First-principles data

rMS-RPBEl run on dhcp Pd, +0.8% uniaxial strain parallel to [11-20] finished: V/N = 14.8 Å³ per atom [experiment: unstrained Pd (Fm-3m): volume 14.75 Å³/atom (diffraction)]